Computed values

formula, space group, functional, result, experimental value
zircon DyVO₄, -, LAK, formation enthalpy -3.33 eV atom⁻¹, -
kesterite-type Cu₂ZnSnS₄, -, HSEsol, calculated Eg (direct) 1.42 eV, -
InBr3, C2/m, PBE0, calculated band gap 4.67 eV, -
half-Heusler NbFeSb, -, LAK, longitudinal sound speed cl 5.84 km s⁻¹; transverse sound velocity vt 3.26 km s⁻¹; Debye temperature θD 409 K, "Debye temperature = 375 K (polycrystal, calorimetric, C/T vs T² fit below 11 K)"